Calculated properties

Compound & Symmetry & experimental value & Method & Volume [Å³ per atom] \\
\hline
C40 TaSi2 & P6422 & volume = 14.47 Å³/atom (diffraction) & PBEsol & 14 \\